DFT results

2H-silver
functional: DFT-PBEsol
elastic constant C33: 194.1 GPa
elastic constant C44: 30.22 GPa
Poisson's ratio ν_H in the Hill approximation: 0.363
longitudinal sound velocity v_l (polycrystalline): 3.922 km s⁻¹
polycrystalline transverse sound velocity: 1.817 km s⁻¹
θ_D^el: 238.3 K
experimental value: Ag (Fm-3m): longitudinal speed of sound 3690 m/s (polycrystal), transverse speed of sound 1.61 km/s (polycrystal, 295 K); Ag (fcc, Fm-3m): Poisson's ratio 0.37 (298 K); Ag (phase not stated): Debye temperature 215 K (35 to 873 K, calorimetric, mean value fitted over temperature range)

Pb2SeS (P4/nmm), 2 + 2 superlattice
functional: DFT-PBEsol
shear modulus (VRH average): 31.13 GPa
Hill Young's modulus E_H: 78.84 GPa
Poisson's ratio ν_H in the Hill approximation: 0.266
longitudinal sound velocity v_l (polycrystalline): 3.484 km s⁻¹
polycrystalline transverse sound velocity: 1.967 km s⁻¹
θ_D^el: 216.8 K

NbIrSi (F-43m, No. 216)
functional: DFT-PBEsol
bulk modulus: 221 GPa

NpAl2 (P6/mmm, No. 191)
functional: r2SCAN-L
net spin moment: 1.2 Bohr magnetons per atom
experimental value: NpAl2 (cubic, Fd-3m): saturation moment per atom 0.533 μB (magnetization)

delafossite silver aluminate (R-3m, No. 166)
functional: MACE-MPA-0 (machine-learned potential)
formation energy per atom: -2.1 eV/atom

SrCaAg2P2 (P-3m1)
functional: PET-OMAD-S (machine-learned potential)
shear modulus (VRH average): 37.12 GPa
Hill Young's modulus E_H: 92.88 GPa
elastic constant C11: 145.2 GPa
elastic constant C12: 55.04 GPa
elastic constant C13: 32.83 GPa
elastic constant C33: 71.41 GPa

HfZrCu2Ga2 (P-6m2), 2 + 2 superlattice
functional: OFR2
V/N: 16 Å3/atom

Hf2IrPdSi2 (P21/c, No. 14), 2:2 superlattice
functional: PET-OMAD-S (machine-learned potential)
shear modulus (VRH average): 95.37 GPa
Hill Young's modulus E_H: 244.0 GPa
Poisson's ratio ν_H in the Hill approximation: 0.279
longitudinal sound velocity v_l (polycrystalline): 4.969 km s⁻¹
polycrystalline transverse sound velocity: 2.749 km s⁻¹
θ_D^el: 364.9 K

ordered MgSn0.5Ge0.5O3 (C2/m, No. 12), 1:1 superlattice
functional: DFT-PBEsol
calculated band gap: 2.3 eV

hexagonal La2O3 (P-3m1)
functional: TPSS
remark: doubtful
CBM effective mass: 1.34 m₀

CuPdSn (I4/mmm, No. 139)
functional: r2SCAN+SOC
calculated band gap: 0.0 eV

Fe2In (P-3m1, No. 164)
functional: DFT-HSE06
average DOS within approximately ±0.4 eV of the Fermi level: 0.283 states/eV per atom
spin polarization near the Fermi level: -25.13 %
maximum local spin moment: 2.910 Bohr magnetons

germanium (P43212, No. 96)
functional: DFT (LDA)
E_onset (α = 10 μm⁻¹): 0.986 eV
power reflection coefficient at 589 nm: 66.03 %
optical constant n at 589 nm: 5.751
extinction coefficient at 589 nm: 4.706
optical constant n at 193 nm: 0.775
extinction coefficient at 193 nm: 2.581
experimental value: Ge (diamond, Fd-3m): refractive index 4 (298 K)

Co8NiPd (Pmmn, No. 59), 2:2 superlattice
functional: DFT-PBEsol
mean nearest-neighbour (NN) distance of palladium for a coordination number of 12: 2.576 Å

LaLuK2F8 (P4/mmm, No. 123), 2:2 superlattice
functional: DFT-HSE06
E_onset (α = 10 μm⁻¹): 9.675 eV
power reflection coefficient at 589 nm: 3.994 %
optical constant n at 589 nm: 1.500
extinction coefficient at 589 nm: 0.000
optical constant n at 193 nm: 1.587
extinction coefficient at 193 nm: 0.000

Li2RuIrNi2Ga2 (P-4m2, No. 115), 1:1 superlattice
functional: DFT-HSE06
calculated band gap: 0.0 eV

YBiO3 (P3m1, No. 156), 1:1 superlattice
functional: RPA@r2SCAN
formation energy per atom: -2.5 eV/atom

Ta2WTi (P4/mmm, No. 123)
functional: DFT-PBEsol
θ_D^el: 233.1 K

ScHf2P (Cmcm, No. 63)
functional: DFT-HSE06
calculated band gap: 0.0 eV

Mg4Ag6InHg (P2/m, No. 10), 1:1 superlattice
functional: DFT (LDA)
average DOS within approximately ±0.4 eV of the Fermi level: 0.246 states/eV per atom

ZrNb2Cd (P42/mmc, No. 131)
functional: DFT-PBEsol
V/N: 19 Å3/atom

AuAlS2 (P3m1, No. 156)
functional: PET-OMat-S (machine-learned potential)
formation energy per atom: -0.6 eV/atom

CsKCAs2 (C2/m), 4 + 4 superlattice
functional: PET-OMAD-S (machine-learned potential)
V/N: 35 Å3/atom

SiSSe (C2/m, No. 12)
functional: PET-OMat-S+D3(BJ) (machine-learned potential)
formation energy per atom: -0.6 eV/atom